[r2SCAN+rVV10] GaAlAsSb (R3m), +1.6% biaxial strain in the (0001) plane: theoretical band gap = 0.77 eV
[PBEsol] Au5PdSn6 (No. 164): density = 11.36 g/cm³, mean distance to the nearest neighbour = 2.792 Å, lattice constant a = 4.269 Å, lattice constant c = 16.71 Å, mean distance from the Pd site to its 8 nearest neighbours = 2.759 Å
[PBEsol] HfN4Si2 (No. 11): volume = 12.2 Å³/atom
[PBE+D3(BJ)] InVTe3 (P3m1), +1% biaxial strain in the (0001) plane: net moment = 0.40 μB/atom
[PW91] Pb3Si2C (I-4m2): energy of formation = 0.85 eV/atom
[optB88-vdW] Ga8TeSe7 (P3m1), -2.4% biaxial strain in the (0001) plane: theoretical smallest direct gap = 0.452 eV
[PBE+U] Li4Mn3O6F (C2/m): energy of formation = -2.27 eV/atom
[rev-vdW-DF2] MoNbTe8W2 (No. 25): energy of formation = -0.17 eV/atom
[PET-OMAD-S (machine-learned potential)] C2TaV (No. 166), biaxial ε∥ = +2%, (10-10) plane: energy relative to the unstrained cell = 12.87 meV/atom, mean in-plane stress, positive in tension = 10.47 GPa
[PBE] fcc titanium: density of states within about 0.2 eV of the Fermi level = 1.722 states/eV per atom, mean Fermi velocity = 3.371 10⁵ m/s, shear modulus (Hill average) = 31.22 GPa, Young's modulus (Hill average) = 85.35 GPa, elastic constant C11 = 121.3 GPa, elastic constant C12 = 99.37 GPa; vs expt.: Ti (alpha, hcp, P63/mmc): shear modulus 44 GPa (commercially pure); Ti (hcp, P63/mmc): Young's modulus 117 GPa
[EAM (force field)] TiCo2Ta (P4/mmm), +2.4% shear strain between [001] and [110]: energy relative to the unstrained cell = 2.066 meV/atom, shear stress = 1.979 GPa
[HSE06@PBE] orthorhombic tridymite (silica) (No. 20), biaxial ε∥ = -2.4%, (100) plane (remark: doubtful: differences from other cells or methods may come from unequal k-meshes, smearings or other settings): theoretical smallest direct gap = 7.537 eV; vs expt.: unstrained SiO2 (P42/mnm): optical gap 8.75 eV (single crystal, 290 K, optical absorption threshold)